| compound | symmetry | system | lab value | theory | result |
|---|---|---|---|---|---|
| hexagonal yttrium monoaluminate | P6₃/mmc, hexagonal | +4.5% biaxial strain in the (11-20) plane | unstrained YAlO3 (P63/mmc): volume = 12.34 Å³/atom (diffraction) | DFT-PBE | atomic volume 12.6 A^3/atom |
| ordered In₀.₅Ga₀.₅Se | P6̄m2, hexagonal | - | - | GW (G0W0 from PBE) | theoretical smallest direct gap 1.382 eV |
| CuInS₂ (copper indium disulfide) | R3̄m, rhombohedral | - | - | revTPSS | mean Fermi velocity ⟨vF⟩ 3.492 10⁵ m/s |
| Re2AgGa | P4/mmm | - | - | DFT-r2SCAN | lattice parameter along the a axis 2.994 angstrom; unit-cell edge length c 6.668 angstrom; density ρ 15.28 g/cm3; average nearest-neighbor distance 2.634 angstrom |
| NiCo₂Si₆ | P3̄m1, trigonal | - | - | DFT-r2SCAN | electronic density of states near the Fermi level (within about 0.2 eV) 0.213 states/eV per atom |
| NiCo₃Te₄ | P2/m, monoclinic | on the lattice of Co3PdTe4 | - | DFT-PBE | average nearest-neighbor distance 2.649 angstrom; ⟨dNN⟩ (Ni site, 8-fold coordination) 2.712 angstrom |
| Ti5Nb2N7 | C2/m | C2/m order with 38% unlike pairs | - | DFT-PBE | formation energy per atom -1.51 eV per atom |
| Mo₆WTa | Pm, monoclinic | - | - | DFT-PBEsol | electronic density of states near the Fermi level (within about 0.2 eV) 0.551 states/eV per atom |